At the GGA-PBEsol level, antiperovskite Mn3GaC shows a density of electronic states g(E) within roughly 0.2 eV on either side of the Fermi level of 0.728 states/eV per atom, a spin polarisation near the Fermi level of -38.29 % and a highest spin moment of any atom of 1.336 Bohr magnetons. As measured, it has an ordered moment of 1.8 μB (for Mn, neutron diffraction).

At the SCAN level, MoWTe4 (space group P-6m2) shows a computed bandgap of 0.80 eV.

At the GGA-PBE level, Be5Pd (space group F-43m) (+1% biaxial strain in (110), no Poisson relaxation) shows a density of electronic states g(E) within roughly 0.2 eV on either side of the Fermi level of 0.156 states/eV per atom, a strain energy of 2.065 meV atom⁻¹ and a mean in-plane normal stress in the tension-positive convention of 3.614 GPa.

According to r²SCAN, TiGeO4 (space group F-43m) (at p = 4.5 GPa) (remark: doubtful: two programs disagree under PBEsol) has a mean NN distance of 1.723 Å.